DFT results

Fe₂CoNi in #47 ((100) biaxial strain, ε = +1%) was studied in DFT-PBEsol, where its D(E) averaged from about 0.2 eV below to about 0.2 eV above EF equals 1.045 states/eV per atom, its average Fermi velocity equals 2.917 10⁵ m/s, its spin polarisation near the Fermi level equals -47.33 %, its largest atomic spin magnetic moment equals 2.511 μ_B, its ΔE vs. the undeformed cell equals 2.424 meV per atom and its direction-averaged in-plane stress σip (positive for tension) equals 3.773 GPa.
Within DFT-r2SCAN, Sr2BiNbO6 in I4/m is found to have an E_form of -2.71 eV atom⁻¹.
Within DFT-PBEsol, Ti₂W in #65 is found to have a volume of 15.9 Å3/atom.
Within PET-OMAD-S+D3(BJ) (machine-learned potential), Bi8Te9 in R-3m (+2% biaxial strain in the (0001) plane) is found to have a ΔE vs. the undeformed cell of 2.910 meV per atom and a direction-averaged in-plane stress σip (positive for tension) of 0.722 GPa.
Within WC, TaHf3Si3Ge in Pm is found to have a computed E_gap of 0.00 eV.
Within PET-OMat-S (machine-learned potential), Hf₃ZrNb₂N₆ in #156 ((0001) biaxial strain, ε = +2.4%) is found to have a volume of 11.8 Å3/atom.
Within DFT-r2SCAN, L12 lanthanum tristannide in #221 is found to have a longitudinal sound velocity vl (polycrystalline) of 3.635 km/s, a vt (polycrystal) of 1.992 km/s and an elastic-constant Debye temperature TD of 218.6 K. Measurements on it find a Debye temperature of 205 K (calorimetric, experimental value quoted from Bucher et al.).
Within DFT-PBEsol, cadmium metastannate (CdSnO₃) in #12 ((010) biaxial strain, ε = +2%) (remark: doubtful: the gap is so narrow that the bands may be inverted) is found to have a hole effective mass mh* harmonically averaged over directions of 4.180 mₑ.
BaVO₂S in #123 was studied in DFT-PBEsol, where its D(E) averaged from about 0.2 eV below to about 0.2 eV above EF equals 0.406 states/eV per atom, its spin polarisation near the Fermi level equals 19.25 % and its largest atomic spin magnetic moment equals 0.314 μ_B.
titanium dioxide(B) in #12 (+1% uniaxial strain parallel to [010]) was studied in DFT-PBE (remark: doubtful), where its electron effective mass m* equals 2.14 mₑ. Experiment gives unstrained TiO2 (anatase, I41/amd) an electron mass of 1 m_e (approximate).
InGaAl₂O₆ in #146 ((0001) biaxial strain, ε = +1.6%) was studied in HSE06@PBE, where its computed E_gap equals 4.30 eV.
platinum digermanide (PtGe₂) in #58 ((001) biaxial strain, ε = -1%) was studied in DFT-r2SCAN, where its cell length a equals 5.704 angstrom, its lattice parameter b equals 6.153 angstrom, its cell length c equals 3.025 angstrom, its mass density equals 10.65 g/cm³, its avg. NN distance rNN equals 2.495 angstrom and its shortest bond length from Ge to its first coordination sphere equals 2.491 angstrom. In experiments on PtGe2 (Pnnm), a = 5.779, b = 6.197, c = 2.914 Å (diffraction, on the paper's own axes).
Cd₃Bi₂S₂Cl₈ in #12 was studied in PET-OMAD-S+D3(BJ) (machine-learned potential), where its volume equals 24.6 Å3/atom.
Within PBE+U, tetragonal Ba₂CoSi₂O₇ is found to have a largest atomic spin magnetic moment of 2.720 μ_B.
B₃SbP₄ in #115 (same cell size and shape as B₃AlP₄) was studied in DFT-PBEsol, where its D(E) averaged from about 0.2 eV below to about 0.2 eV above EF equals 0.386 states/eV per atom.
SnGeSi₂O₈ in #65 ((001) biaxial strain, ε∥ = +1.6%, ε⊥ = 0) was studied in rigid-ion Morse (force field), where its ΔE vs. the undeformed cell equals 8.980 meV per atom and its direction-averaged in-plane stress σip (positive for tension) equals 9.060 GPa.
Within DFT-PBE, BaSrRu2O6 in Imm2 is found to have a longest O–X distance (X = first-shell neighbor) of 2.027 angstrom.
Pb₂TiSnO₆ in #107 ((001) biaxial strain, ε = -0.5%) was studied in DFT-PBEsol, where its computed minimum direct energy gap equals 2.589 eV.
Within DFT-r2SCAN, lead hafnate (PbHfO₃) in #38 ((100) biaxial strain, ε = +1.2%) is found to have a longest O–X distance (X = first-shell neighbor) of 2.203 angstrom and a strain component in the direction normal to (100) of -0.773 %.
Within LAK, Ga₂Al₃BN₆ in #156 is found to have a computed minimum direct energy gap of 3.595 eV.
InBSbAs in #156 was studied in PET-OMat-S (machine-learned potential) (remark: without LO-TO splitting), where its highest phonon wavenumber at q = 0 (without LO–TO splitting) equals 551 cm^-1.
Ta in Im-3m was studied in DFT-r2SCAN, where its D(E) averaged from about 0.2 eV below to about 0.2 eV above EF equals 1.260 states/eV per atom and its average Fermi velocity equals 6.192 10⁵ m/s.
Within HSE06@PBE, Zn₈S₇Se in #156 is found to have a computed E_gap of 2.75 eV.
A sheet of ScTeCl (+3.6% uniaxial strain in its plane, at right angles to a shortest lattice vector) was studied in DFT-PBE, where its electron affinity χ equals 4.81 eV.